DFT results

crystal; symmetry; method; remark; result; observed
Cr4Gd4SiO20; C2/m; DFT-r2SCAN; the magnetic order is undecided; "site magnetic moment (max.) 6.89 μB; μ_0M_s 0.00 T; energy by which FM order is favored over the best competing order -1 meV per magnetic atom"; -
NiAc2O4; I4/mmm; r2SCAN+U; -; "site magnetic moment (max.) 1.61 μB; μ_0M_s 0.00 T; energy by which FM order is favored over the best competing order -124 meV per magnetic atom"; -
CoFeGe2; P21; DFT-r2SCAN; -; "site magnetic moment (max.) 1.95 μB; μ_0M_s 0.00 T; spin polarization ratio at the Fermi energy (absolute value) 0.00 %; energy by which FM order is favored over the best competing order -27 meV per magnetic atom"; -
Ni13Pt8Si2B6; Fm-3m; DFT-r2SCAN; the magnetic order is undecided; "site magnetic moment (max.) 0.79 μB; μ_0M_s 0.00 T; spin polarization ratio at the Fermi energy (absolute value) 0.00 %; energy by which FM order is favored over the best competing order -2 meV per magnetic atom"; -
Rh2Sr3; P4/mbm; DFT-r2SCAN; -; "site magnetic moment (max.) 0.19 μB; μ_0M_s 0.03 T; spin polarization ratio at the Fermi energy (absolute value) 6 %; energy by which FM order is favored over the best competing order 21 meV per magnetic atom"; -
CaMg2Mn2C5N10; P-1; r2SCAN+rVV10; -; "site magnetic moment (max.) 4.19 μB; μ_0M_s 0.00 T; energy by which FM order is favored over the best competing order -28 meV per magnetic atom"; -
Ti6Ta2Co17Al7; Fm-3m; DFT-r2SCAN; -; "site magnetic moment (max.) 1.89 μB; μ_0M_s 0.35 T"; -
Ga2Co5C; Cmmm; DFT-r2SCAN; the magnetic order is undecided; "site magnetic moment (max.) 1.65 μB; μ_0M_s 0.26 T; spin polarization ratio at the Fermi energy (absolute value) 15 %; energy by which FM order is favored over the best competing order -17 meV per magnetic atom"; -
Zn5Hf3; R-3m; DFT-r2SCAN; -; "site magnetic moment (max.) 0.60 μB; μ_0M_s 0.22 T; spin polarization ratio at the Fermi energy (absolute value) 11 %; energy by which FM order is favored over the best competing order 22 meV per magnetic atom"; -
Ba7Sr16CaFe16N32; P1; DFT-r2SCAN; -; "site magnetic moment (max.) 1.76 μB; μ_0M_s 0.00 T"; -
NbUB2; Cmcm; DFT-r2SCAN; -; "site magnetic moment (max.) 1.90 μB; μ_0M_s 0.00 T; spin polarization ratio at the Fermi energy (absolute value) 0.00 %; energy by which FM order is favored over the best competing order -38 meV per magnetic atom"; -
ThMnBi23Pb2TeSe18S3; P1; r2SCAN+rVV10; the magnetic order is undecided; "site magnetic moment (max.) 4.44 μB; μ_0M_s 0.04 T; spin polarization ratio at the Fermi energy (absolute value) 4 %; energy by which FM order is favored over the best competing order 1 meV per magnetic atom"; -
Ti12Na7O28; Pm; DFT-r2SCAN; the magnetic order is undecided; "site magnetic moment (max.) 0.66 μB; μ_0M_s 0.02 T; energy by which FM order is favored over the best competing order 0.0 meV per magnetic atom"; -
Pt4Rh3Ru3Ge2; P3m1; r2SCAN+rVV10; the magnetic order is undecided; "site magnetic moment (max.) 0.57 μB; μ_0M_s 0.14 T; spin polarization ratio at the Fermi energy (absolute value) 8 %; energy by which FM order is favored over the best competing order -1 meV per magnetic atom"; -
V2CuO6; P21/c; DFT-HSE06; the magnetic order is undecided; "site magnetic moment (max.) 0.76 μB; μ_0M_s 0.10 T; energy by which FM order is favored over the best competing order 0.0 meV per magnetic atom"; V2CuO6 (triclinic, P-1): ordered moment = 0.7 μB (for Cu, 0 K, powder neutron diffraction with NMR extrapolation)
RbFe(CO3)2; R3; r2SCAN+U+rVV10; -; "site magnetic moment (max.) 4.05 μB; μ_0M_s 0.00 T; energy by which FM order is favored over the best competing order -15 meV per magnetic atom"; -
AlMn5BiPbCa2O16; Pm; r2SCAN+U+rVV10; the magnetic order is undecided; "site magnetic moment (max.) 2.63 μB; μ_0M_s 0.56 T; energy by which FM order is favored over the best competing order 0.0 meV per magnetic atom"; -
Mg45ScNd12; R-3m; DFT-r2SCAN; "4f moments left out; the magnetic order is undecided"; "site magnetic moment (max.) 0.36 μB; μ_0M_s 0.01 T; spin polarization ratio at the Fermi energy (absolute value) 2 %"; -
Mn2IrB5; P-3m1; DFT-r2SCAN; -; "site magnetic moment (max.) 0.73 μB; μ_0M_s 0.00 T; spin polarization ratio at the Fermi energy (absolute value) 0.00 %; energy by which FM order is favored over the best competing order -11 meV per magnetic atom"; -
CaFeHfSb2(PO4)6; R3; r2SCAN+U; the magnetic order is undecided; "site magnetic moment (max.) 3.46 μB; μ_0M_s 0.10 T; energy by which FM order is favored over the best competing order 0.0 meV per magnetic atom"; -
Ir3Co7; Amm2; DFT-r2SCAN; -; "site magnetic moment (max.) 2.09 μB; μ_0M_s 1.45 T; spin polarization ratio at the Fermi energy (absolute value) 50 %; energy by which FM order is favored over the best competing order 12 meV per magnetic atom"; -
CoMn5V4; P2/m; DFT-r2SCAN; -; "site magnetic moment (max.) 3.08 μB; μ_0M_s 0.00 T; spin polarization ratio at the Fermi energy (absolute value) 0.00 %"; -
Pa2NiO6; P321; r2SCAN+U; the magnetic order is undecided; "site magnetic moment (max.) 1.70 μB; μ_0M_s 0.06 T; energy by which FM order is favored over the best competing order 0.0 meV per magnetic atom"; -
TlLa2; P-6m2; DFT-r2SCAN; -; "site magnetic moment (max.) 0.34 μB; μ_0M_s 0.00 T; spin polarization ratio at the Fermi energy (absolute value) 0.00 %; energy by which FM order is favored over the best competing order -18 meV per magnetic atom"; -
CoVTa; Amm2; DFT-r2SCAN; -; "site magnetic moment (max.) 1.41 μB; μ_0M_s 0.00 T; spin polarization ratio at the Fermi energy (absolute value) 0.00 %; energy by which FM order is favored over the best competing order -12 meV per magnetic atom"; -
TcAu7PbSb7F48; P-1; r2SCAN+rVV10; the magnetic order is undecided; "site magnetic moment (max.) 1.67 μB; μ_0M_s 0.04 T; energy by which FM order is favored over the best competing order 0.0 meV per magnetic atom"; -
Fe2MnNb2Si; Cmcm; DFT-r2SCAN; -; "site magnetic moment (max.) 2.27 μB; μ_0M_s 0.00 T; spin polarization ratio at the Fermi energy (absolute value) 0.00 %; energy by which FM order is favored over the best competing order -34.9 meV per magnetic atom"; -
Ta7EuO19; P321; DFT-r2SCAN; the magnetic order is undecided; "site magnetic moment (max.) 6.03 μB; μ_0M_s 0.21 T; energy by which FM order is favored over the best competing order 0.0 meV per magnetic atom"; -
Ca3V12O32B; P1; DFT-HSE06; the magnetic order is undecided; "site magnetic moment (max.) 0.77 μB; μ_0M_s 0.10 T; energy by which FM order is favored over the best competing order 0.0 meV per magnetic atom"; -
OsNi13O14; R-3; r2SCAN+U; -; "site magnetic moment (max.) 1.66 μB; μ_0M_s 0.09 T; energy by which FM order is favored over the best competing order -95 meV per magnetic atom"; -
K3SrCaY3Mn4O16; Cm; DFT-r2SCAN; -; "site magnetic moment (max.) 2.37 μB; μ_0M_s 0.20 T; energy by which FM order is favored over the best competing order -2 meV per magnetic atom"; -
Ti2Cr2AlC3; P63/mmc; DFT-r2SCAN; -; "site magnetic moment (max.) 1.75 μB; μ_0M_s 0.00 T; spin polarization ratio at the Fermi energy (absolute value) 0.00 %; energy by which FM order is favored over the best competing order -20 meV per magnetic atom"; -